| Formula | Symmetry | System | Theory | Remark | Result | expt. |
|---|---|---|---|---|---|---|
| WNBr | - | sheet | DFT (PBEsol) | - | electronic DOS in a window of about ±0.2 eV centered on the Fermi energy 0.492 states/eV per atom | - |
| tetragonal Ba₂SbTaO₆ | P4/mmm | - | LAK | - | electronic DOS in a window of about ±0.2 eV centered on the Fermi energy 0.107 states/eV per atom | - |
| orthorhombic FeIrNi | Imm2 | - | BLYP | not the ground state; doubtful | electronic DOS in a window of about ±0.2 eV centered on the Fermi energy 1.413 states/eV per atom; avg. Fermi velocity vF 2.561 10⁵ m/s | - |
| hexagonal Fe₂SSe | P6̄m2 | at 6 GPa | DFT-LDA | - | electronic DOS in a window of about ±0.2 eV centered on the Fermi energy 0.874 states/eV per atom; avg. Fermi velocity vF 2.876 10⁵ m/s | - |
| PtNi3Al4 | R3 | at 1.5 GPa | DFT (PBEsol) | - | electronic DOS in a window of about ±0.2 eV centered on the Fermi energy 0.252 states/eV per atom | - |
| monoclinic TaMnPb₂Si₂ | C2/m | - | WC | - | electronic DOS in a window of about ±0.2 eV centered on the Fermi energy 0.589 states/eV per atom; degree of spin polarisation around EF -28.11 %; largest local spin magnetic moment μ_spin 3.679 Bohr magnetons | - |
| PdTe2 | P-3m1 | - | DFT-LDA | - | electronic DOS in a window of about ±0.2 eV centered on the Fermi energy 0.478 states/eV per atom; avg. Fermi velocity vF 6.935 10⁵ m/s; direction-averaged ωp 5.907 eV; Drude plasma frequency for light polarized in the basal plane 6.060 eV; c-axis Drude plasma frequency 5.588 eV; ρ0λ averaged over transport directions 12.28 10⁻¹⁶ Ω m² | plasma energy = 4.5 eV (in the basal plane, 10 K, infrared reflectivity), plasma energy = 4.5 eV (roughly, in the basal plane, at a low temperature, from the optical conductivity's spectral weight, on a single crystal) |
| trigonal NbWS₃Se | P3m1 | -1% uniaxial strain along [11-20] | optB86b-vdW | - | electronic DOS in a window of about ±0.2 eV centered on the Fermi energy 0.448 states/eV per atom | - |
| Ni6GaAl | P4/mmm | at 4.5 GPa | WC | - | electronic DOS in a window of about ±0.2 eV centered on the Fermi energy 0.926 states/eV per atom; degree of spin polarisation around EF -31.61 %; largest local spin magnetic moment μ_spin 0.224 Bohr magnetons | - |
| trigonal AuCoAs₂ | P3̄m1 | - | LAK | - | electronic DOS in a window of about ±0.2 eV centered on the Fermi energy 0.672 states/eV per atom; avg. Fermi velocity vF 3.841 10⁵ m/s | - |
| tetragonal Cr₂Tl | I4/mmm | +3% biaxial strain in the (001) plane | DFT (r2SCAN) | - | electronic DOS in a window of about ±0.2 eV centered on the Fermi energy 0.881 states/eV per atom; avg. Fermi velocity vF 3.202 10⁵ m/s; energy relative to the unstrained structure 19.02 meV/atom; mean in-plane normal stress in the tension-positive convention 6.771 GPa | - |
| cubic PtGeAs | F4̄3m | - | DFT (r2SCAN) | - | electronic DOS in a window of about ±0.2 eV centered on the Fermi energy 0.438 states/eV per atom; avg. Fermi velocity vF 8.035 10⁵ m/s | - |